- Hf3Ta3Si4 (Amm2): HSE06 hybrid DFT density of states within about 0.2 eV of the Fermi level 0.236 states/eV per atom
- TlMnBr3 (Pm-3m), keeping the TlMnCl3 lattice: EV93 calculated band gap 2.25 eV
- Si2SSe3 (C2/m), C2/m order with 0% unlike pairs: HSE06+D3 volume 29.0 Å³ per atom
- Mg2SnCdSe4 (C2/m): GW (G0W0 from PBEsol) calculated band gap 0.75 eV
- Cu3AsS4 (P-43m), ε_biax = -2.4% in the (001) plane: MACE-MPA-0 (machine-learned potential) energy relative to the unstrained cell 4.078 meV/atom, mean in-plane stress, positive in tension -1.457 GPa
- Li7Mn5O12 (P2/m), ε_biax = -3% in the (100) plane: DFT (PBEsol) net moment 0.50 μB per atom
- Pt3Ni3Mg2 (Pmmm): HSE06 hybrid DFT volume 14.2 Å³ per atom
- C4H8CuN2O4 (P21/c), at 4 GPa: r2SCAN+D3(BJ) volume 7.1 Å³ per atom [expt.: C4H8CuN2O4 (P21/c) at ambient pressure: volume = 8.43 Å³/atom (298 K, diffraction)]
- ordered Al0.5Ga0.5 (R-3m), ε_biax = -0.5% in the (0001) plane: DFT-LDA (remark: doubtful: the k-mesh, or the interpolation on it, may be too coarse; without LO-TO splitting) top optical phonon 259 cm⁻¹
- La2BiO2 (I4/mmm): r2SCAN meta-GGA calculated band gap 0.00 eV
- NbMo3S3Se5 (P3m1), at 1 GPa: GFN1-xTB (tight binding) (remark: doubtful: it relaxed to a cell whose proportions differ from the given one's by over 8%) calculated band gap 0.00 eV
- TiTaCr (Imma): PBEsol+DMFT largest lasting moment of a d shell in the paramagnet 0.194 μB, largest instantaneous moment of a d shell 2.002 μB, mass enhancement of the quasiparticles 1.161
- TiV2NbO8 (P2/m), at 7.5 GPa: LAK density of states within about 0.4 eV of the Fermi level 0.354 states/eV per atom, spin polarisation near the Fermi level 98.06 %, largest spin moment on one atom 1.426 μB
- VSn4 (I-42m): rMS-RPBEl calculated band gap 0.00 eV
- Co5Ni7 (Cmmm): MACE-MPA-0 (machine-learned potential) bulk modulus 216 GPa
- VCrO2 (R-3m): r2SCAN meta-GGA (remark: not the ground state; doubtful: it relaxed to a cell whose proportions differ from the given one's by over 8%) volume 11.9 Å³ per atom